Simulation summary

With HISS, we obtain for ZnInAlS4 in I-4, #82 a calculated Eg (direct) of 3.909 eV.
Calculations on LaNbO4 in F-43m with DD-r2SCANH yield a calculated Eg (direct) of 8.544 eV. Experimentally, LaNbO4 (monoclinic fergusonite, C2/c) has a band gap of 4.35 eV (powder, UV-vis diffuse reflectance).
With HSE06+D3(BJ), we obtain for magnesium metagermanate in P21/m, #11 a calculated Eg (direct) of 5.015 eV. When MgGeO3 (Pbca) is measured, the optical gap is 5.68 eV (polycrystal, 295 K, diffuse reflectance).
Calculations on RuIn3 in P42/mnm, #136 (under +2.4% shear between [001] and [110]) with HISS yield a calculated Eg (direct) of 1.187 eV, an elastic strain energy of 3.042 meV atom⁻¹ and a shear stress component of 1.848 GPa.